Computed values

## tetragonal Cr4Ga (#87)
r2SCAN meta-GGA results
bulk modulus: 240 GPa

## triclinic Hf2PdS6 (#2)
rev-vdW-DF2 results
remark: doubtful
electron effective mass: 0.43 electron masses

## cubic TaMn4Au (#216)
TM results
formation energy: 0.0 eV per atom

## monoclinic C2H6N4O2 (#14)
r2SCAN+rVV10 results
hole mass (harmonic mean over directions): 3.789 m_e

## triclinic Al3SiCP2N (#1)
MACE-MPA-0 (machine-learned potential) results
shear modulus (Hill average): 51.56 GPa
Young's modulus (Hill average): 133.6 GPa
highest zone-centre vibration of the computed cell: 627.8 cm⁻¹
energy relative to the Pm order with 62% unlike pairs: 95.46 meV/atom
Poisson's ratio (Hill average): 0.295
Vickers hardness (empirical estimate): 7.785 GPa

## Am (I4/mmm)
DFT (PBEsol) results
remark: doubtful
volume: 23 Å³ per atom
observed: Am (Fm-3m): volume = 29.30 Å³/atom (diffraction)

## TiRhCoZn (F-43m)
SevenNet-0 (machine-learned potential) results
longitudinal speed of sound in a polycrystal: 5.035 km/s
transverse speed of sound in a polycrystal: 1.923 km/s
elastic Debye temperature: 273.3 K

## rhombohedral ZrMnZn3Hg (#160), +2.4% uniaxial strain along [0001]
DFT (PBEsol) results
lattice constant a: 4.990 Å
lattice constant c: 13.33 Å
density: 9.407 g/cm³
mean distance to the nearest neighbour: 2.643 Å
shortest distance from Hg to its first shell of neighbours: 2.626 Å
longest distance from Hg to its first shell of neighbours: 3.005 Å

## hexagonal ordered BBr1.5I1.5 (#174), at 1 GPa
DFT-LDA results
calculated band gap: 2.2 eV

## tetragonal Ca5Au4Mg (#123), -2.4% uniaxial strain along [001]
SevenNet-0 (machine-learned potential) results
volume: 25 Å³ per atom

## orthorhombic thiophosphoryl fluoride (#31), at 4 GPa
rev-vdW-DF2 results
hole mass (harmonic mean over directions): 1.558 m_e

## cinnabar-type cadmium telluride
SCAN+rVV10 results
volume: 31 Å³ per atom
observed: CdTe (F-43m): volume = 34.01 Å³/atom (diffraction)

## orthorhombic trinickel aluminide (#65)
HSE06 hybrid DFT results
remark: doubtful: it includes the strain energy of another functional's geometry
formation energy: -0.3 eV per atom
observed: Ni3Al (L1_2, Pm-3m): formation enthalpy = -37.5 kcal/mol

## orthorhombic aluminum arsenate (#20), -2% biaxial strain in the (001) plane
HLE16 results
hole mass (harmonic mean over directions): 3.444 m_e

## monoclinic UIr (#14), +1.5% uniaxial strain along [010]
CHGNet 0.3.0 (machine-learned potential) results
volume: 20 Å³ per atom
observed: unstrained UIr (P21): volume = 20.57 Å³/atom (diffraction)

## tetragonal MnV5Cr2 (#139)
DFT (PBEsol) results
bulk modulus: 233 GPa